DFT results

Calculations on Zn3SSe2 [P3m1] (+1% uniaxial strain along [1-100], other dimensions held) with DFT-PBEsol yield a mean NN distance of 2.385 Å, a minimum first-shell distance around Zn of 2.326 Å and a first-shell Zn bond distance (max.) of 2.449 Å. Calculations on Cr₅Sr₂Ba₃O₁₄ [No. 164] with PBE+U yield a cell length a of 5.737 Å and a unit cell dimension c of 12.13 Å. Calculations on LuY₂LaO₆ [No. 6] ([001], [010] shear strain component = +6.75%) with MACE-MPA-0+D3(BJ) (machine-learned potential) yield an elastic strain energy of 10.12 meV/atom and a tangential stress of 3.418 GPa. With rev-vdW-DF2, we obtain for B₂NSb [No. 12] a theoretical density of 5.064 g/cm3, a mean NN distance of 1.701 Å, a cell length a of 14.11 Å, a b-axis length of 2.754 Å, a unit cell dimension c of 5.666 Å and a lattice angle β of the conventional cell of 110.3 degrees. With DFT (LDA), we obtain for hexagonal cadmium(II) selenide a VRH shear modulus G of 16.07 GPa, a Young's modulus (Voigt–Reuss–Hill average) of 43.98 GPa, a C11 of 77.98 GPa, a C12 of 47.47 GPa and a C13 of 40.42 GPa. Measurements on it find a shear modulus of 15.29 GPa (polycrystal, 295 K, from pulse-echo speeds of sound), a Young's modulus of 50 GPa, a C11 of 70.46 GPa (hexagonal, single crystal, 298 K), a C12 of 45.2 GPa (hexagonal, single crystal, constant electric field) and a C13 of 39.26 GPa (single crystal, 298 K). With MACE-MPA-0 (machine-learned potential), we obtain for Ni₃PdCo₂Fe₂ [No. 25] ((001) plane strained biaxially by +3%) a volume per atom of 12.2 Å3/atom. Calculations on Sn₄LiNaAs₄ [No. 10] with DFT-r2SCAN yield a DOS near E_F (about ±0.2 eV) of 0.271 states/eV per atom. With DFT-PBE, we obtain for CoNiGeSi [P21/m] (+2.25% uniaxial strain along [001]) a volume per atom of 12.9 Å3/atom. With revPBE+D3(BJ), we obtain for Al₆Ga [No. 12] (remark: doubtful: it includes the strain energy of another functional's geometry) a ΔE_f of 0.02 eV atom⁻¹. With GFN1-xTB (tight binding), we obtain for GeSi₅ [No. 51] a volume per atom of 22.4 Å3/atom. Calculations on elemental tin [No. 220] with rSCAN yield a DOS near E_F (about ±0.2 eV) of 0.564 states/eV per atom. Calculations on Mg₅Se₄Te [No. 119] with revPBE+D3(BJ) yield a volume per atom of 27.1 Å3/atom. With DFT-PBE, we obtain for TiSi₂O₆ [No. 5] a volume per atom of 15.3 Å3/atom. Calculations on Pt₄MoZrSi₆ [No. 6] (+0.75% axial strain in the [001] direction) with DFT-PBEsol yield a cell length a of 5.498 Å, a b-axis length of 3.537 Å, a unit cell dimension c of 9.424 Å, a theoretical density of 10.29 g/cm3, a mean NN distance of 2.456 Å and a minimum first-shell distance around Si of 2.401 Å. With DFT-PBE, we obtain for SnPb₃Te₄ [No. 123] ((001) plane strained biaxially by +1.2%) a computed bandgap of 0.47 eV. Calculations on Ta₂LiCsO₆ [No. 225] with SevenNet-l3i5 (machine-learned potential) yield a ΔE_f of -2.44 eV atom⁻¹. Calculations on Ga2AlP2As [P3m1] (-1.2% biaxial strain in the (0001) plane) with DFT-PBEsol yield a hole effective mass (harmonic mean over directions) of 0.212 m_0. With DFT-PBEsol, we obtain for α-yttrium trialuminide (remark: without LO-TO splitting) a maximum zone-center phonon frequency (no LO-TO splitting) of 331 cm⁻¹. Calculations on NbWS2Se2 [Pm] (+0.75% uniaxial strain along [010]) with PBE+D3(BJ) yield a volume per atom of 19.3 Å3/atom. Calculations on alpha-cobaltous sulfate with DFT-PBE yield a cell length a of 5.244 Å, a b-axis length of 7.991 Å, a unit cell dimension c of 6.665 Å, a theoretical density of 3.686 g/cm3, a mean NN distance of 1.579 Å and a minimum first-shell distance around O of 1.481 Å. In the lab, it shows a = 5.198 Å (298 K, powder X-ray diffraction, on the paper's own axes) and a density of 3.87 g/cm³ (low-temperature orthorhombic, NiSO4 type, powder, 298 K). With LDA+SOC, we obtain for 1T-platinum(IV) selenide [No. 164] a DOS near E_F (about ±0.2 eV) of 0.259 states/eV per atom. Calculations on FePS3 [C2/m] (+2.25% biaxial strain in the (001) plane, other dimensions held) with rVV10 yield a largest single-site spin moment (m_max) of 3.369 μ_B, an elastic strain energy of 8.766 meV/atom and a mean in-plane stress (negative in compression) of 3.027 GPa. In the lab, unstrained FePS3 (monoclinic layered, C2/m) shows an ordered moment of 4.52 μB (single crystal, for Fe, 2 K, single-crystal neutron diffraction). Calculations on ScInO₃ [No. 155] with DFT-PBE yield a frequency of the lowest Γ-point optical mode (negative values denote imaginary frequencies) of 148.5 cm⁻¹, an ε_∞ (isotropic average) of 4.772, a n_∞ (orientational average) of 2.185 and an optical anisotropy Δn (n_e − n_o) of -0.081. Calculations on MnRu3 [P4/mmm] with DFT-PBEsol (remark: doubtful) yield a frequency of the lowest Γ-point optical mode (negative values denote imaginary frequencies) of 136.7 cm⁻¹. With BLYP, we obtain for a 2D sheet of GaInSe₂ (under an in-plane biaxial strain of +2%) an elastic strain energy of 5.457 meV/atom and an avg. in-plane σ_2D (tension > 0) of 1.171 N/m. With AM05, we obtain for AlGa₄AsPSb₃ [No. 1] (remark: doubtful: it includes the strain energy of another functional's geometry) a configurational energy relative to the ordered P1 structure containing 80% unlike pairs of 3.774 meV/atom. Calculations on Pt4GeSi3 [Pm] with DFT-PBE yield a volume per atom of 15.8 Å3/atom. Calculations on a sheet of ScGeSbTe4 with DFT-PBEsol (remark: doubtful) yield an E_vac − E_VBM of 4.77 eV. With DFT-PBEsol, we obtain for NbMoCN [P3m1] (+3% uniaxial strain along [1-100]) a volume per atom of 10.6 Å3/atom. With GW (G₀W₀@PBE), we obtain for aluminum orthoniobate [No. 30] ((100) plane strained biaxially by -2.25%) a computed bandgap of 4.79 eV. Calculations on Mn₃Ge [No. 194] ((10-10) plane strained biaxially by +3.6%) with DFT-PBE yield a total magnetic moment per atom of 1.33 Bohr magnetons per atom. Experimentally, unstrained Mn3Ge (D0_22, I4/mmm) has a saturation moment per atom of 0.23 μB (298 K, composition Mn3.4Ge). Calculations on HgMgSe₂ [No. 115] with PBEsol0 yield a computed smallest direct gap of 2.104 eV.